Calculations on TiMoS2Te2 [No. 187] (same cell size and shape as ZrMoS2Te2) with HSE06 yield a net magnetic moment μ of 0.00 μB per atom.

With rVV10, we obtain for Hf2TaVS8 [No. 156] (same cell size and shape as Hf2TaZrS8) (remark: doubtful) a net magnetic moment μ of 0.09 μB per atom.

With LDA, we obtain for Ta4FeCu3 [No. 123] (same cell size and shape as Zr4FeCu3) a net magnetic moment μ of 0.14 μB per atom.

Calculations on AuNi2VS4 [No. 111] with PBEsol yield a net magnetic moment μ of 0.17 μB per atom.

Calculations on HfCr4Al3 [No. 123] (same cell size and shape as TaCr4Al3) with r2SCAN yield a net magnetic moment μ of 1.30 μB per atom.

Calculations on Mo4ReS9Te [Cm] (-1.6% biaxial strain in the (001) plane) with HSE03 yield a net magnetic moment μ of 0.05 μB per atom.

With LDA, we obtain for TiCu3 [No. 221] a net magnetic moment μ of 0.00 μB per atom.

With PBEsol, we obtain for Nb2MnAu9 [No. 123] (remark: doubtful) a net magnetic moment μ of 0.61 μB per atom.

With WC, we obtain for TiFeCoGe [No. 216] (same cell size and shape as CrFeCoGe) a net magnetic moment μ of 0.25 μB per atom.

Calculations on Mn2RuGa [No. 123] with LDA yield a net magnetic moment μ of 0.00 μB per atom. As measured, Mn2RuGa (C1b, F-43m) has a saturation moment per atom of 0.1 μB (cubic film).

With HSE06, we obtain for Ni3Co [No. 194] (-2.4% equibiaxial strain in (0001)) a net magnetic moment μ of 1.09 μB per atom. In experiments on unstrained Ni3Co (Fm-3m), the saturation moment per atom is 0.9 μB (extrapolated to 0 K and infinite field, magnetic induction).

Calculations on CrFePt2 [No. 25] with r2SCAN (remark: not the ground state) yield a net magnetic moment μ of 1.58 μB per atom.

With r2SCAN, we obtain for Fe4CoPdAu2 [I4/mmm] (on the lattice of Fe4CoPdNi2) a net magnetic moment μ of 1.64 μB per atom.

Calculations on RbKNaCuF6 [F-43m] with r2SCAN yield a net magnetic moment μ of 0.20 μB per atom.

With LDA, we obtain for C10H14FeN4O12 [No. 2] (8 GPa) a net magnetic moment μ of 0.10 μB per atom.

With HSE06, we obtain for Cs2CrClBr5 [No. 107] (biaxially strained by +2.4% in the (001) plane, cell otherwise fixed) a net magnetic moment μ of 0.22 μB per atom.

With N12, we obtain for Co6CuAu [P2/m] a net magnetic moment μ of 1.17 μB per atom.

With r2SCAN+rVV10, we obtain for LaMnSbO6 [No. 149] a net magnetic moment μ of 0.33 μB per atom.

Calculations on NiRhF6 [No. 149] with HSEsol yield a net magnetic moment μ of 0.38 μB per atom.

Calculations on Cu2FeAlO4 [No. 164] with r2SCAN (remark: doubtful: the run may have ended in a false, metastable or unconverged electronic or spin state) yield a net magnetic moment μ of 0.12 μB per atom.

With HSEsol, we obtain for GdLu5N6 [No. 12] a net magnetic moment μ of 0.58 μB per atom.

With r2SCAN, we obtain for Mo2FeB2 [No. 127] (+0.8% equibiaxial strain in (110)) a net magnetic moment μ of 0.48 μB per atom.

With r2SCAN+SOC, we obtain for AlB2-type CrB2 a net magnetic moment μ of 0.67 μB per atom.

With PBE, we obtain for eta-carbide W6Co6C a net magnetic moment μ of 0.12 μB per atom.

With PBEsol, we obtain for double perovskite Ba2MnWO6 (remark: not the ground state) a net magnetic moment μ of 0.50 μB per atom.

Calculations on CoNiCl6 [No. 162] (+3% uniaxial deformation along [0001]) with MS-PBEl yield a net magnetic moment μ of 0.12 μB per atom.

Calculations on W2FePt9 [P4/mmm] with PBEsol+SOC yield a net magnetic moment μ of 0.25 μB per atom.

Calculations on MnCo2Sn [No. 225] (+0.5% equibiaxial strain in (111)) with BLYP yield a net magnetic moment μ of 1.25 μB per atom. In experiments on unstrained MnCo2Sn (Fm-3m), the saturation moment per atom is 1.27 μB (saturation magnetisation).

With HSE06, we obtain for PdCrS4 [No. 10] a net magnetic moment μ of 0.42 μB per atom.

Calculations on FePd8 [No. 139] with r2SCAN yield a net magnetic moment μ of 0.70 μB per atom.

Calculations on antiperovskite FeCo3N (-1.2% uniaxial deformation along [110]) with HSE06 yield a net magnetic moment μ of 1.60 μB per atom.

Calculations on Ca2CuF8 [C2/m] (+3% biaxial strain in the (010) plane) with HSE06 yield a net magnetic moment μ of 0.09 μB per atom.